SevenNet-0 (machine-learned potential) gives O7 P1 Rh3 [R3m] an incompressibility of 155 GPa.

r²SCAN+rVV10 gives Pb3 Se1 Te2 [P-3m1] a formation enthalpy of -0.55 eV per atom.

PBEsol gives Al1 In3 N5 Sc1 [R3m] an elastic stiffness coefficient c13 of 92.29 GPa, an elastic stiffness coefficient c33 of 277.4 GPa, an elastic stiffness coefficient c44 of 43.14 GPa, a ν_VRH of 0.337, a polycrystalline longitudinal sound velocity of 6.213 km s⁻¹ and a vt (polycrystal) of 3.083 km s⁻¹.

r²SCAN+D3(BJ) predicts that TaW3S7Te [P3m1] has a volume per atom of 19.1 Å3/atom.

Experimentally, As1 Ge1 Se1 (Pnna) has a = 5.062, b = 10.117, c = 11.687 Å (diffraction, on the paper's own axes). Experimentally, unstrained As1 Ge1 Se1 (Pnna) has a density of 5.03 g/cm³ (X-ray density, X-ray diffraction). r²SCAN+D3(BJ) gives As1 Ge1 Se1 [Pnna] (+4.5% [100] uniaxial strain) a lattice parameter along the a axis of 5.311 angstrom, a b-axis length of 9.978 angstrom, a c-axis length of 11.71 angstrom, a calculated density of 4.847 g cm⁻³, an average nearest-neighbor distance ⟨dNN⟩ of 2.398 angstrom and a distance from selenium to the closest atom in its first coordination shell of 2.366 angstrom.

CAM-B3LYP predicts that Na2ScAsSe2S2 [P2/m] has a calculated minimum direct energy gap of 4.720 eV.

r2SCAN gives Cu1 Mn1 Na1 Se2 [Cm] a volume per atom of 20.7 Å3/atom.

PBEsol predicts that Co1 O4 Ti1 V1 [Cm] has a mean density of states in a window of roughly ±0.2 eV centred on EF of 0.436 states/eV per atom, a degree of spin polarisation around EF of -72.21 % and a maximum local spin moment of 1.981 Bohr magnetons.

PBEsol gives Au6 Ge5 [C2/m] (fixed Au6Sn5 cell) a mean density of states in a window of roughly ±0.4 eV centred on EF of 0.415 states/eV per atom.

BLYP predicts that Hf5 Te4 [I4/m] has a mean density of states in a window of roughly ±0.2 eV centred on EF of 0.562 states/eV per atom.

HSE06 predicts that Al1 Au3 Bi1 Sb1 [P2_1/m] (remark: doubtful: it includes the strain energy of another functional's geometry) has a formation enthalpy of -0.10 eV per atom.

r2SCAN predicts that W2Si [P-31m] (-1% biaxial strain in the (0001) plane) has a reflectance at 589 nm of 50.02 %, a RI at 589 nm of 4.500, an absorption index k at 589 nm of 2.401, a RI at 193 nm of 1.613 and an absorption index k at 193 nm of 2.636.

PBEsol+DMFT gives Ge2 Lu1 Mn1 Ru1 [I-4m2] a largest screened d-shell local moment in the paramagnetic phase of 2.705 Bohr magnetons and a highest instantaneous on-site magnetic moment of the d electrons of 3.053 Bohr magnetons.

When Br2 C1 Se4 (Pna21) at ambient pressure is measured, the volume is 26.82 Å³/atom (diffraction). MACE-MPA-0+D3(BJ) (machine-learned potential) gives Br2 C1 Se4 [Pna2_1] (under 1 GPa) (remark: doubtful: it relaxed to a cell whose proportions differ from the given one's by over 8%) a volume per atom of 27.1 Å3/atom.

PBEsol predicts that Ru2CoAl3 [P4/mmm] has a calculated density of 7.506 g cm⁻³, an average nearest-neighbor distance ⟨dNN⟩ of 2.529 angstrom, a lattice parameter along the a axis of 2.938 angstrom, a c-axis length of 8.768 angstrom and a mean distance between the ruthenium site and the 14 closest atoms of 2.723 angstrom.

PBEsol+SOC predicts that Y3FeIn5 [P-62m] (remark: not the ground state) has a mean density of states in a window of roughly ±0.2 eV centred on EF of 0.830 states/eV per atom, a maximum local spin moment of 1.764 Bohr magnetons and a largest single-atom μ_orb (magnitude) of 0.175 Bohr magnetons.